We ran PBEsol on tetragonal MgZnSe<sub>2</sub> (space group I-42d) and found that its bulk modulus is 55 GPa.
When monoclinic MgZnSi<sub>2</sub>As<sub>4</sub> (space group Pc) is calculated with PBEsol, the bulk modulus is 68 GPa.
We ran MACE-MPA-0 (machine-learned potential) on Ba2Pd (space group I4/mmm) and found that its bulk modulus is 16 GPa.
We ran rVV10 on monoclinic HfZrS<sub>3</sub>Te (space group Cm) and found that its bulk modulus is 32 GPa.
When monoclinic Sr<sub>2</sub>RuZnO<sub>6</sub> (space group C2/m) is calculated with PBEsol, the bulk modulus is 147 GPa.
When orthorhombic CoPt<sub>2</sub>NiAl<sub>4</sub> (space group Cmmm) is calculated with PET-OMat-S (machine-learned potential), the bulk modulus is 172 GPa.
We ran SevenNet-l3i5 (machine-learned potential) on hexagonal Pr<sub>2</sub>Cu<sub>2</sub>GeSn (space group P-6m2) and found that its bulk modulus is 68 GPa.
When trigonal cerium oxytelluride (Ce<sub>2</sub>O<sub>2</sub>Te) (space group P-3m1) is calculated with MACE-MPA-0 (machine-learned potential), the bulk modulus is 78 GPa.
We ran PET-OMAD-S (machine-learned potential) on Zr2PtPdGe2 (space group P-6m2) and found that its bulk modulus is 144 GPa.
When cubic BaSrIn<sub>2</sub>O<sub>6</sub> (space group Fm-3m) is calculated with LDA, the bulk modulus is 126 GPa.
When tetragonal Ba<sub>4</sub>SbBiO (space group I4mm) is calculated with PET-OMAD-S (machine-learned potential), the bulk modulus is 31 GPa.
We ran HSE06 on BaTaBiO6 (space group P312) and found that its bulk modulus is 84 GPa.
When InAl3BiAs3 (space group Pm) is calculated with HSE06, the bulk modulus is 62 GPa.
We ran HSE06 on Ti2CSb (space group P63/mmc) and found that its bulk modulus is 153 GPa.
When Ga4AlSb4As (space group I-4m2) is calculated with MACE-MPA-0 (machine-learned potential), the bulk modulus is 51 GPa.
When rhombohedral potassium calcium triiodide (KCaI<sub>3</sub>) (space group R-3) is calculated with PBEsol, the bulk modulus is 13 GPa.
We ran PBEsol on monoclinic SrZnP (space group C2/m) and found that its bulk modulus is 56 GPa.
We ran MACE-MPA-0 (machine-learned potential) on trigonal BaMgZn<sub>2</sub>Al<sub>2</sub> (space group P-3m1) and found that its bulk modulus is 42 GPa.
When rhombohedral KNaSn<sub>2</sub>Br<sub>6</sub> (space group R3) is calculated with PET-OMat-S (machine-learned potential), the bulk modulus is 6 GPa.
Measurements on MgTiO3 (R-3) find a bulk modulus of 161 GPa (single crystal, high-pressure single-crystal X-ray diffraction). We ran PET-OMAD-S (machine-learned potential) on lithium niobate-type magnesium metatitanate and found that its bulk modulus is 167 GPa.
When trigonal HfNbN<sub>2</sub> (space group P-3m1) (2:2 superlattice) is calculated with PBEsol, the bulk modulus is 307 GPa.
We ran MACE-MPA-0 (machine-learned potential) on B2PN (space group P-4m2) (remark: doubtful: it relaxed to a cell whose proportions differ from the given one's by over 8%) and found that its bulk modulus is 167 GPa.
When AgCdAsS4 (space group I-4) is calculated with MACE-MPA-0 (machine-learned potential), the bulk modulus is 24 GPa.
When LaSi2NbO8 (space group I-4m2) is calculated with PBEsol, the bulk modulus is 186 GPa.